an independent-particle absorption spectrum (r2SCAN+rVV10, shifted to HSE06's gap) run on LiSiB6 [Cmce], gap: HSE06, wavelength: 350, thickness: 500 finished: theoretical height of the onset of absorption above the band gap = 0.54 eV, refractive index at 350 nm = 3.30, birefringence at 350 nm = 0.135
Boltzmann equation in PET-MAD, on a structure that the potential relaxed and DFT didn't run on K3CuO2 [P41212], temperature: 300 finished: mean width of the phonons, as a share of their frequency, at 300 K by the Boltzmann equation in a learned potential = 8.50 %
DFT (r2SCAN) run on δ′-NbN (202̄1) [No. 194] finished: work function = 3.67 eV; vs measured: NbN (phase not stated): work function = 3.92 eV
DFT (r2SCAN) run on CsTaF6 [R-3] finished: theoretical band gap = 7.17 eV
hybrid DFT (HSE06) run on La₃Au₃Sb₄ [No. 220] finished: theoretical band gap = 0.91 eV; vs measured: band gap = 0.15 eV (polycrystal, optical reflectivity)
DFT (r2SCAN) run on LiVS₂ [No. 160] finished: energy of formation = -1.32 eV/atom
r2SCAN+rVV10 run on YAcSb₂Te₂ [No. 99] finished: volume = 30.8 Å³/atom
DFT (r2SCAN) run on MgMnS₂ (1 1 2) [No. 115] finished: ionization energy = 5.86 eV
DFT (r2SCAN) run on Mg3Rh4Al [R-3m] finished: bulk modulus = 148 GPa
r2SCAN+DMFT at 600 K with no U on the anions run on VWO₄ [No. 13], double counting: following, bands: r2scan, kelvin: 600, wavelength: 633 finished: paramagnet's gap in DMFT's optics = 1.5 eV, reflectance at 633 nm by DMFT = 22 %, absorption coefficient at 633 nm by DMFT = 4.4 per μm, photon energy at which an insulator's absorption reaches 5 per μm by DMFT = 2.0 eV, solar absorptance of an insulator's 200 nm film by DMFT = 41 %
DFT (r2SCAN) run on Ca₆SiBi₂ [No. 14] finished: bulk modulus = 25 GPa
isotropic Eliashberg theory in r2SCAN run on Hf6MoZn5 [Cmmm] finished: superconducting temperature by isotropic Eliashberg theory = 0.0 K
Kwant, on bands from HSE06 with spin-orbit coupling run on Ag₂MgSiSe₄ [No. 82], donors: 10, acceptors: 10, bias: 0.3 finished: tunnelling current at a reverse bias of 0.3 V = 3.1 log₁₀ of A/cm², tunnelling resistance at zero bias = -1.9 log₁₀ of Ω cm², peak forward tunnelling current = 0.1 log₁₀ of A/cm²
Meep, on r2SCAN+U with the gap of HSE06 run on Cu3ScO6 [Cmmm] finished: wire-grid extinction ratio at 248 nm = 14.8 dB, wire-grid transmittance at 248 nm = 39 %
DFT (r2SCAN) run on CaGdTiNbO7 [Imma] finished: net moment = 0.00 μB/atom
DFT (r2SCAN) run on Nb₃VO₈ (1 0 2) [No. 115] finished: surface energy = 1.03 J/m2
DFT (r2SCAN) run on HfPtZn₂ [No. 225] finished: energy of formation = -0.52 eV/atom
DFT (PBEsol) run on YZrRh [No. 62] finished: volume = 21.6 Å³/atom
DFT (r2SCAN) run on RbTlEr₄Ta₂W₄O₂₄ [No. 2] finished: volume = 20.2 Å³/atom
r2SCANh run on LaNF2 [Immm] finished: static permittivity = 6.5
DFT (r2SCAN) run on Zr₅RuSb₃ (112̄0) [No. 193] finished: surface energy = 1.17 J/m2
hybrid DFT (HSE06) run on Ga2Al2Hf3Sn2O16 [C2/m] finished: theoretical band gap = 4.79 eV
DFT (r2SCAN) run on YSb₂O₄Cl [No. 90] finished: volume = 16.7 Å³/atom
Boltzmann equation in the hybrid HSE06 run on YHSe [P-6m2], temperature: 300, grain: 20 finished: mean lattice thermal conductivity at 300 K by the Boltzmann equation in HSE06 = 26.46 W/(m K), lattice thermal conductivity in its worst direction at 300 K by the Boltzmann equation in HSE06 = 24.79 W/(m K), ratio of the best direction's lattice thermal conductivity to the worst's at 300 K by the Boltzmann equation in HSE06 = 1.20, mean width of the phonons, as a share of their frequency, at 300 K by the Boltzmann equation in HSE06 = 0.23 %, share of the lattice thermal conductivity that is tunnelling between modes at 300 K by the Boltzmann equation in HSE06 = 0.12 %, mean lattice thermal conductivity in HSE06 at 300 K in grains of 20 nm = 7.4 W/(m K)